Computed values

In the lab, Eu2ZnGe2OS6 (P-421m) shows a = 9.397, c = 6.159 Å (powder XRD). PBE+D3 gives tetragonal Eu$_2$ZnGe$_2$OS$_6$ [P$\bar{4}$2$_1$m] a lattice constant a of 9.309 Å and a lattice constant c of 6.083 Å.
vdW-DF2 gives C49 ZrSi$_2$ a bulk modulus of 102 GPa.